DyAlO3 [P63cm] by HSE06 hybrid DFT (remark: 4f levels left out) => theoretical lowest direct bandgap 5.71 eV
Na₄LiAu₃O₄ [Cm, No. 8] by r2SCANh => theoretical lowest direct bandgap 3.04 eV, crystal density 6.38 g/cm³
KMn₄NCl₆ [F4̄3m, No. 216] by r2SCAN+U => theoretical lowest direct bandgap 3.00 eV
BaGe₂S₄ [C2, No. 5] by HSE06 hybrid DFT => theoretical lowest direct bandgap 2.63 eV
cubic perovskite KVF₃ by r2SCAN meta-GGA => theoretical lowest direct bandgap 2.45 eV
AgPdCrF₆ [R3, No. 146] by r2SCAN+U+rVV10 => theoretical lowest direct bandgap 1.97 eV
CaLuScO4 [Pmc21] by HSE06 hybrid DFT => theoretical lowest direct bandgap 5.33 eV
RbLiSiF₆ [P3̄1c, No. 163] by HSE06 hybrid DFT => theoretical lowest direct bandgap 9.40 eV
CaAl₂S₄ [Pc, No. 7] by r2SCAN+rVV10 => theoretical lowest direct bandgap 4.18 eV; vs lab value: CaAl2S4 (Fddd): band gap 4.63 eV (single crystal, 300 K, optical energy gap)
KBaMg₃As₃ [P3m1, No. 156] by HSE06 hybrid DFT => theoretical lowest direct bandgap 1.10 eV
Hg₃O₂(TeO₃) [P3m1, No. 156] by HSE06 hybrid DFT => theoretical lowest direct bandgap 2.38 eV
RhTeCl [P3m1] by r2SCAN+rVV10 => theoretical lowest direct bandgap 1.43 eV; vs lab value: RhTeCl (Cm): band gap 0.7 eV (295 K, transmission EELS onset)
Y₂CrH₆ [Fm3̄m, No. 225] by DFT (PBE) => theoretical lowest direct bandgap 0.51 eV
Ni(NH3)2Br2 [Imm2] by r2SCAN+rVV10 => theoretical lowest direct bandgap 2.38 eV
HfNH [F4̄3m, No. 216] by r2SCANh => theoretical lowest direct bandgap 3.29 eV, crystal density 10.59 g/cm³, energy relative to competing phases -64 meV per atom
CsRaBi [P4/nmm, No. 129] by DFT (PBE) => theoretical lowest direct bandgap 0.20 eV
Re3Te2S2Cl [P-1] by HSE06 hybrid DFT => theoretical lowest direct bandgap 1.59 eV
Rb₅AgO₂(CO₃) [Pmm2, No. 25] by HSE06 hybrid DFT => theoretical lowest direct bandgap 2.45 eV
K2PdF4 [C2/m] by r2SCAN meta-GGA => theoretical lowest direct bandgap 2.57 eV
AcAlCl6 [Cc] by HSE06 hybrid DFT => theoretical lowest direct bandgap 6.46 eV
KTlSe₂ [I4/mcm, No. 140] by DFT (PBE) => theoretical lowest direct bandgap 1.15 eV
cubic perovskite TlCdCl₃ by HSE06 hybrid DFT => theoretical lowest direct bandgap 4.32 eV
Ca₂Hf₃Ta₂O₁₃ [P1, No. 1] by HSE06 hybrid DFT => theoretical lowest direct bandgap 5.33 eV
ordered Mg₀.₈Zn₀.₂O [C2/m, No. 12] by r2SCANh => theoretical lowest direct bandgap 5.79 eV, crystal density 4.33 g/cm³, energy relative to competing phases 18 meV per atom